ordered Zr$_{0.5}$Ti$_{0.5}$Te$_2$ (P$\bar{3}$m1)
functional: PBE+D3(BJ)
volume: 26.5 Å^3/atom

InNaO (P4/mmm), biaxial ε$_∥$ = +0.75%, (001) plane
functional: PBE
volume: 17.8 Å^3/atom

V4P (Pm-3m)
functional: PET-MAD-S 1.6 (machine-learned potential)
volume: 15.7 Å^3/atom

AlCNi3 (Pm-3m), -0.75% biaxial strain in the (001) plane
functional: MACE-MPA-0 (machine-learned potential)
volume: 10.6 Å^3/atom

Hg3SSeTe (No. 44)
functional: revPBE
volume: 24.7 Å^3/atom

AlAu$_3$Ga$_2$S$_3$Se$_3$ (Cm)
functional: r2SCAN+D3(BJ)
volume: 22.3 Å^3/atom

3R-indium(II) selenide, uniaxial strain ε = +3% along [0001]
functional: PBE+D3(BJ)
volume: 29.9 Å^3/atom

ordered Ga$_{0.5}$Al$_{0.5}$Sb (P$\bar{4}$m2)
functional: PET-OMat-S (machine-learned potential)
volume: 30.1 Å^3/atom

otavite (cadmium(II) carbonate)
functional: PET-MAD-S 1.6+D3(BJ) (machine-learned potential)
volume: 11.4 Å^3/atom
observed: volume = 11.39 Å³/atom (diffraction)

Ge$_3$La$_2$Si$_3$Zn (Amm2)
functional: SevenNet-0 (machine-learned potential)
volume: 21.3 Å^3/atom

AlB2N2P (Cm), -0.5% uniaxial strain along [001]
functional: LDA
volume: 11.9 Å^3/atom

Co$_3$Ge$_2$PtSi$_2$ (Pm), uniaxial strain ε = -1% along [001]
functional: PBEsol
volume: 12.9 Å^3/atom

rocksalt stannous sulfide
functional: LAK
volume: 26.6 Å^3/atom
observed: volume = 24.39 Å³/atom (diffraction)

ordered SnS$_{1.5}$Se$_{0.5}$ (P3m1)
functional: rev-vdW-DF2
volume: 22.8 Å^3/atom

W2MoSi6 (C2/m), -1% biaxial strain in the (001) plane
functional: PBEsol
volume: 13.2 Å^3/atom

rock-salt ZrN (Fm-3m), +1.5% biaxial strain in the (001) plane
functional: SCAN
volume: 12.3 Å^3/atom
observed: unstrained ZrN (Fm-3m): volume = 11.99 Å³/atom (diffraction)

AlAuCuPd (F$\bar{4}$3m), 5 GPa
functional: PET-OMAD-S (machine-learned potential)
volume: 14.0 Å^3/atom

cubic dimagnesium germanide
functional: MS2
volume: 21.5 Å^3/atom

Cu$_5$In$_3$O$_4$ (Pm)
functional: PBE
volume: 17.5 Å^3/atom

δ-titanium(II) hydride (Fm$\bar{3}$m), biaxial ε$_∥$ = -2.25%, (110) plane
functional: PBEsol
volume: 6.9 Å^3/atom
observed: unstrained TiH2 (Fm-3m): volume = 7.42 Å³/atom (diffraction)

ordered Hf$_{0.8}$Zr$_{0.2}$N (R$\bar{3}$m), 5 GPa
functional: PBEsol
volume: 11.2 Å^3/atom

rutile GeO2 (P42/mnm), started as rutile
functional: PBE+D3(BJ)
volume: 9.6 Å^3/atom
observed: volume = 9.23 Å³/atom (diffraction)

ordered CdSe$_{0.5}$Te$_{0.5}$ (P3m1)
functional: r2SCAN
volume: 32.0 Å^3/atom

CNb$_3$O$_2$ (P$\bar{3}$m1)
functional: MACE-MPA-0 (machine-learned potential)
volume: 11.9 Å^3/atom

CdZr$_2$ (I4/mmm)
functional: PBE
volume: 22.4 Å^3/atom

BaCOSn (P3m1), 3 GPa
functional: SevenNet-0 (machine-learned potential)
volume: 19.6 Å^3/atom

Ba2YTaO6 (Fm-3m), -1% uniaxial strain along [110]
functional: PET-OMat-S (machine-learned potential)
volume: 15.4 Å^3/atom

Au (gold) (Fm$\bar{3}$m)
functional: PBE+D3
volume: 17.2 Å^3/atom
observed: volume = 16.96 Å³/atom (diffraction)

KLaHf2O6 (Fm-3m)
functional: MACE-MPA-0 (machine-learned potential)
volume: 14.0 Å^3/atom

HfS2 (Fd-3m), -2% biaxial strain in the (111) plane
functional: PET-MAD-S 1.6+D3(BJ) (machine-learned potential)
volume: 21.9 Å^3/atom

orthorhombic Cu1 Ir1 Mn2 (Pmmm), uniaxial [100] strain of +2.4%
functional: PET-OMat-S (machine-learned potential)
volume: 13.0 Å^3/atom

zeta′-Au$_5$Sn, biaxial ε$_∥$ = -1.5%, (0001) plane
functional: PET-OMat-S (machine-learned potential)
volume: 18.8 Å^3/atom
observed: unstrained Au5Sn (R32): volume = 17.88 Å³/atom (diffraction)